We ran HSE06 on CuSbS2O8 (Pm, No. 6) (remark: doubtful: the step to a band edge, which was taken from another method's bands, may not hold here) and found that its computed band gap Eg is 1.50 eV.

We ran PBE on HfZrCN (Pm) (+2% uniaxial strain along [010]) and found that its computed band gap Eg is 0.00 eV.

In experiments on NbFeSb (F-43m), the band gap is 0.51 eV (at an unstated temperature, from high-temperature transport measurements). We ran GW (G₀W₀@PBE) on NbFeSb (F-43m, No. 216) and found that its computed band gap Eg is 0.18 eV.

We ran PBE+D3(BJ) on BiSbTe3 (R3m, No. 160) (remark: doubtful: the gap is so narrow that the bands may be crossed or inverted) and found that its computed band gap Eg is 0.06 eV.